DFT results

Compound  Space group  Case  measured  Functional  Remark  Result
4Hb-tantalum(IV) sulfide  P63/mmc  -  -  DFT-LDA  -  density of states within about 0.4 eV of the Fermi level 0.524 states/eV per atom
gamma-trisilicon tetranitride  -  uniaxially strained by -0.8% along [110]  unstrained Si3N4 (P63/m): volume 10.39 Å³/atom (200 K, diffraction)  GGA-PBEsol  -  volume 8 Å³ per atom
Cd2Zn2Hg2S3Se3  P1  P1-type order, 50% pairs of dissimilar atoms  -  HSE  doubtful: it includes the strain energy of another functional's geometry  energy relative to the Cm order -0.162 meV/atom
Al5PSb4  I-4  under 4.5 GPa  -  GGA-PBEsol  -  hole mass (harmonic mean over directions) 0.240 m_e